First-principles data

## Pt₂PdSi (space group #26)
PET-OMAD-S (machine-learned potential) results
remark: doubtful: the cell's symmetry or starting geometry may have kept it from a lower structure; without LO-TO splitting
highest optical phonon frequency at Γ: 431 cm-1

## Ti2SiGe (space group C2/m), +2% biaxial strain in the (001) plane, other dimensions held
DFT-PBE results
remark: without LO-TO splitting
highest optical phonon frequency at Γ: 308 cm-1

## W₂GeSiO₈ (space group #35)
SevenNet-l3i5 (machine-learned potential) results
remark: without LO-TO splitting
highest optical phonon frequency at Γ: 766 cm-1

## CdF₂ (space group #136)
revPBE results
remark: without LO-TO splitting
highest optical phonon frequency at Γ: 425 cm-1
measured: CdF2 (Fm-3m): highest zone-centre phonon = 315 cm⁻¹ (300 K, Raman scattering)

## AgCuAl (space group #156)
DFT-r2SCAN results
remark: without LO-TO splitting
highest optical phonon frequency at Γ: 292 cm-1

## stishovite (SiO2) (space group P42/mnm), +2.4% uniaxial strain along [110], other dimensions held
DFT-PBEsol results
remark: without LO-TO splitting
highest optical phonon frequency at Γ: 901 cm-1
measured: unstrained SiO2 (rutile (stishovite), P42/mnm): highest zone-centre phonon = 967 cm⁻¹ (Raman scattering)

## Al₂AsBi (space group #156), using the Al₂AsSb cell parameters
DFT-PBE results
remark: without LO-TO splitting
highest optical phonon frequency at Γ: 361 cm-1

## HfTiO₄ (space group #119), uniaxial [001] strain of +3%, laterally clamped
DFT-PBEsol results
remark: without LO-TO splitting
highest optical phonon frequency at Γ: 664 cm-1

## TiTaRu₂ (space group #225), under an applied pressure of 12 GPa
DFT (LDA) results
remark: without LO-TO splitting
highest optical phonon frequency at Γ: 237 cm-1

## Mg₂GeSiO₆ (space group #146)
rigid-ion Morse (force field) results
remark: without LO-TO splitting
highest optical phonon frequency at Γ: 892 cm-1

## Zr₄NbO₁₀ (space group #71)
SevenNet-l3i5 (machine-learned potential) results
remark: without LO-TO splitting
highest optical phonon frequency at Γ: 619 cm-1

## Zn₂SeTe (space group #156), +1% [0001] uniaxial strain
SevenNet-l3i5 (machine-learned potential) results
remark: without LO-TO splitting
highest optical phonon frequency at Γ: 188 cm-1